[TPSS] NaCu₃O₂ (space group R-3m): calculated electronic band gap = 1.3 eV
[revPBE] Au₄NiIn₂Sn (space group Pmm2) (remark: doubtful: the k-mesh, or the interpolation on it, may be too coarse): DOS within ~0.2 eV of E_F = 0.446 states/eV per atom
[rev-vdW-DF2] chromium nitride (space group P-6m2), +1.12% [1-100]/[11-20] shear strain: DOS within ~0.2 eV of E_F = 0.696 states/eV per atom, average v_F = 3.307 10⁵ m/s, E_strain = 0.804 meV per atom, shear stress = 2.883 GPa
[DFT-LDA] SiSn (space group Cm), -0.75% uniaxial strain parallel to [010]: DOS within ~0.2 eV of E_F = 0.066 states/eV per atom, E_strain = 0.476 meV per atom, σ (uniaxial, tension positive) = -0.744 GPa
[GGA-PBE] Dy₄NiCd (space group F-43m): formation enthalpy = -0.3 eV per atom
[CHGNet 0.3.0 (machine-learned potential)] BST50 (space group Pmm2), +1.5% uniaxial strain parallel to [100]: E_strain = 1.614 meV per atom, σ (uniaxial, tension positive) = 2.618 GPa
[GGA-PBE] MoRh9 (space group P-6m2): DOS within ~0.2 eV of E_F = 1.394 states/eV per atom
[GGA-PBEsol] γ-dicalcium silicate (space group Pnma), (010) plane strained biaxially by +2.4%: E_strain = 7.461 meV per atom, average in-plane stress (σ_xx + σ_yy)/2 (tensile > 0) = 3.807 GPa
[GGA-PBE] baddeleyite-type TaNO, -3.6% uniaxial strain parallel to [001]: unit-cell parameter a = 5.031 Å, b = 5.118 Å, c = 5.034 Å, mass per unit volume = 10.96 g/cc, mean nearest-neighbour distance = 2.043 Å, smallest first-neighbour distance of nitrogen = 2.059 Å [lab value: TaNO (baddeleyite (monoclinic), P21/c): a = 4.967, b = 5.035, c = 5.183 Å (300 K, powder XRD, on the paper's own axes)]
[PET-OMat-S (machine-learned potential)] NbW2C2N (space group P3m1): formation enthalpy = -0.4 eV per atom
[rSCAN] MgPb₃Zn₂Te₆ (space group P3m1): volume = 37 Å^3/atom
[PET-OMAD-S (machine-learned potential)] CsRbZrCl6 (space group F-43m): lowest optical-branch frequency at the BZ center (negative for an imaginary mode) = 28.38 cm^-1